First-principles data

Formula	Space group	Case	observed	Theory	Remark	Result
HfTiSe2Te2	-	isolated sheet, -1.2% in-plane uniaxial strain perpendicular to the shortest lattice vector	-	PBE	-	lattice constant a 3.734 Å; lattice constant b 6.473 Å; mean distance to the nearest neighbour 2.674 Å; height between the outermost atoms 3.643 Å; shortest distance from Ti to its first shell of neighbours 2.590 Å; longest distance from Ti to its first shell of neighbours 2.800 Å
YScInN3	Imm2	-	-	PBEsol	-	formation energy -1.2 eV/atom
monoclinic SnGe2SiO8	C2/m, No. 12	uniaxially strained by -0.5% along [001]	-	PBEsol	-	calculated smallest direct gap 1.840 eV
monoclinic Sn4S7Se	Cm, No. 8	-3% biaxial strain parallel to (100)	-	PBE+D3(BJ)	-	calculated smallest direct gap 0.955 eV
monoclinic Ta3SbN4O4	Cm, No. 8	-	-	PBEsol	doubtful	electron effective mass 0.94 m_e
trigonal VSnS2Se2	P3m1, No. 156	under biaxial strain of +2.25% in the (0001) plane, other dimensions fixed	-	PBE+D3(BJ)	-	mean distance to the nearest neighbour 2.555 Å; shortest distance from Sn to its first shell of neighbours 2.567 Å; longest distance from Sn to its first shell of neighbours 2.569 Å
EuZnTe2	R-3m	-	-	MACE-MPA-0 (machine-learned potential)	-	formation energy -0.9 eV/atom
orthorhombic Ti2NbCN2	Amm2, No. 38	-	-	r2SCAN	-	density of states within about 0.4 eV of the Fermi level 0.368 states/eV per atom
monoclinic GeSi4C5	Cm, No. 8	uniaxially strained by +3% along [010]	-	PBE	-	calculated band gap 1.2 eV
Ba3ZrTi2O9	Amm2	-	-	PBE	-	hole mass (harmonic mean over directions) 1.481 m_e
trigonal In5AlP5As	P3m1, No. 156	-	-	PBEsol	-	volume 25 Å³/atom
WMoSe2Te2	P3m1	-0.75% uniaxial strain along [11-20]	-	LDA	-	calculated smallest direct gap 1.168 eV
hexagonal Ni6BSn2	P-62m, No. 189	-	-	LDA	-	density of states within about 0.2 eV of the Fermi level 0.462 states/eV per atom
SnSSe	-	isolated sheet, same cell size and shape as PtSSe	-	HSEsol	-	ionization potential 6.4 eV
trigonal Ta2W2Se5Te3	P3m1, No. 156	-	-	PBE+D3(BJ)	doubtful: the average over energy may be far from the value at the Fermi level itself, and can even change the other way	density of states within about 0.4 eV of the Fermi level 0.439 states/eV per atom
B2 MgAu	Pm-3m, No. 221	-1.5% biaxial strain parallel to (111)	-	PET-OMat-S (machine-learned potential)	-	energy relative to the unstrained cell 4.203 meV/atom; mean in-plane stress, positive in tension -2.538 GPa
hexagonal ZrCl3	P63/mcm, No. 193	-	ZrCl3 (C2/m): volume 40.84 Å³/atom (diffraction)	PBE+D3(BJ)	-	volume 26 Å³/atom
monoclinic Pt4SiGe3	Pm, No. 6	+2% biaxial strain parallel to (100)	-	PBEsol	-	calculated band gap 0.0 eV
trigonal HgZnSeTe	P3m1, No. 156	under biaxial strain of +3% in the (11-20) plane, other dimensions fixed	-	rev-vdW-DF2	-	calculated band gap 0.0 eV
tetragonal ZnSnO2	P4mm, No. 99	-	-	r2SCAN	doubtful: it includes the strain energy of another functional's geometry	formation energy -1.3 eV/atom
hexagonal Hf5ZrN6	P-6m2, No. 187	at p = 4 GPa	-	LDA	-	density of states within about 0.4 eV of the Fermi level 0.248 states/eV per atom
BN	F-43m	at 3 GPa	BN (F-43m) at ambient pressure: volume 5.91 Å³/atom (diffraction)	revPBE	-	volume 6 Å³/atom
monoclinic HfVSe4	Pc, No. 7	-	-	MACE-MPA-0 (machine-learned potential)	-	formation energy -0.8 eV/atom
orthorhombic Hf3Co2Si3	Cmcm, No. 63	-1% biaxial strain parallel to (001)	-	PBE	-	volume 15 Å³/atom
orthorhombic Sr2ZrSnO6	Amm2, No. 38	-	-	MACE-MPA-0 (machine-learned potential)	without LO-TO splitting	highest zone-center phonon 735 cm-1
trigonal Ge5Si	P-3m1, No. 164	-2% biaxial strain parallel to (0001)	-	r2SCAN	without LO-TO splitting	highest zone-center phonon 415 cm-1
monoclinic BiP6	C2/m, No. 12	uniaxially strained by +0.5% along [001]	-	PBEsol	-	density of states within about 0.2 eV of the Fermi level 0.406 states/eV per atom; energy relative to the unstrained cell 0.042 meV/atom; uniaxial stress, positive in tension 0.218 GPa
monoclinic Ge8S3Se4Te	Pm, No. 6	-	-	rev-vdW-DF2	-	electron effective mass 0.24 m_e
cubic Na4BrCl3	Pm-3m, No. 221	-	-	PBE	-	calculated band gap 4.7 eV
simple cubic Bi	Pm-3m	-	Bi (R-3m): volume 35.07 Å³/atom (78 K, diffraction)	PBE	-	volume 35 Å³/atom
hexagonal WMoS4	P-6m2, No. 187	-	-	r²SCAN+rVV10	-	volume 18 Å³/atom
IrPtSi2	P21/m	+1% biaxial strain in the (010) plane	-	MACE-MPA-0 (machine-learned potential)	-	energy relative to the unstrained cell 2.652 meV/atom; mean in-plane stress, positive in tension 2.835 GPa